DFT results

Formula; Space group; System; Method; Remark; Result; measured
Au1 I3 Li2; P-42m, no. 111; -; r²SCAN+rVV10; -; calculated band gap 2.32 eV; -
Bi1 Cl1 F2; R3m, no. 160; -; r²SCAN+rVV10; -; volume 18.1 Å³/atom; -
C1 F1 Hg1 O3 Rb1; P-6m2, no. 187; -; DFT-r2SCAN; -; electronic permittivity by r2SCAN 3.35; -
Bi1 Na1 O6 Ti2; R32, no. 155; -; DFT-HSE06; -; calculated band gap 3.11 eV; Bi0.5Na0.5TiO3 (rhombohedral perovskite, R3c): band gap 3.07 eV (powder, UV-vis absorption)
P1 Y2; R-3m, no. 166; -; anisotropic Eliashberg theory in r²SCAN; -; superconducting temperature by anisotropic Eliashberg theory in r2SCAN 0.0 K; -
Bi3O2S3; I4/mmm; -; r²SCAN+rVV10; -; "electrons' least distance to the next band, among the states near their edge 0.00 eV; holes' least distance to the next band, among the states near their edge 0.16 eV; mean mass of the heavier carrier 1.08 mₑ"; -
La2 Mn1 O6 Pt1; R-3, no. 148; -; DFT-r2SCAN; -; mean electron effective mass 1.58 m_e; -
Tl3MoO4(HSeO3)·2H2O; P1; -; r²SCAN+rVV10; -; formation energy -1.23 eV/atom; -
Cs2 O4 Te1; P4122, no. 91; temperature: 300; DFT-r2SCAN; -; "lattice thermal conductivity in its best direction at 300 K by the Boltzmann equation in r2SCAN 1.04 W/(m K); mean lattice thermal conductivity with one isotope of each element at 300 K by the Boltzmann equation in r2SCAN 0.59 W/(m K); share of the heat-carrying phonons' scattering that is by four-phonon collisions at 300 K by the Boltzmann equation in r2SCAN 13 %; free path beyond which half of the heat is carried at 300 K by the Boltzmann equation in r2SCAN 2.4 nm"; -
Au2S; Pn-3m; -; DFT-r2SCAN; -; net magnetic moment 0.00 μB/atom; -
TaWSe2S2; P-6m2; -; isotropic Eliashberg theory in PBEsol; -; superconducting temperature by isotropic Eliashberg theory 8.0 K; -
NaCaAlH6; F-43m; -; DFT-r2SCAN; -; formation energy -0.35 eV/atom; -
Hg24 Pb17 Se11; Cm, no. 8; -; DFT-r2SCAN; -; "density 10.29 g/cm³; energy above competing phases 16 meV/atom; cohesive energy 1.94 eV/atom; states at Fermi level 0.21 per eV per atom"; -
Ga1 S6 Y3; Cmc21, no. 36; -; DFT-HSE06; -; calculated band gap 3.09 eV; band gap 2.88 eV (powder, optical absorption edge)
As1 Sb1 Si1 Zn1; Cc, no. 9; -; DFT-r2SCAN; -; "hole mass in the lightest direction 0.16 mₑ; hole mass in the heaviest direction 0.46 mₑ; density-of-states mass of the holes 0.30 mₑ; holes' distance to the next band at their edge 0.16 eV; holes' least distance to the next band, among the states near their edge 0.09 eV; distance from the holes' edge to the other spin's 0.00 eV"; -
In1 Li2 Rh1; F-43m, no. 216; -; DFT-r2SCAN; -; volume 15.4 Å³/atom; -
B8 BeTe; -; -; r²SCAN+rVV10, from the optical spectrum; -; plasma energy of the free electrons 2.51 eV; -
K2O2; Cmce; -; G₀W₀@r²SCAN (without spin-orbit coupling, for such light atoms); -; "calculated least direct gap by G0W0 with spin-orbit coupling 5.55 eV; calculated excess of the least direct gap over the band gap by G0W0 with spin-orbit coupling 0.17 eV"; -
SrPtAl; Pnma; -; r²SCAN, from the optical spectrum; -; plasma energy of the free electrons 3.77 eV; -
Ir2 Li1 Zn2; R-3m, no. 166; wavelength: 517, thickness: 10; r²SCAN+rVV10, for the best-conducting or the mean polarisation; above a zero of ε1 at 1.78 eV that is too damped to count; energy of the lowest plasmon for the best-conducting or the mean polarisation 12.14 eV; -
Hg1 I2 Li2 Se1; Cmc21, no. 36; -; r²SCAN+rVV10; -; "lowest optical vibration at Γ 25 cm⁻¹; highest vibration at Γ, with the longitudinal shift 364 cm⁻¹; mean frequency of the polar vibrations 38 cm⁻¹"; -
Cd1 Lu1 Mg1; P-6m2, no. 187; -; r²SCAN+rVV10; -; formation energy -0.18 eV/atom; -
Y2RhH2; I4/mmm; -; DFT-PBEsol; -; volume 14.6 Å³/atom; -
Mn1 Sn1 Sr1; P4/nmm, no. 129; -; r²SCAN+rVV10; -; "density 5.24 g/cm³; energy above competing phases -7 meV/atom; cohesive energy 3.51 eV/atom; states at Fermi level 0.00 per eV per atom"; -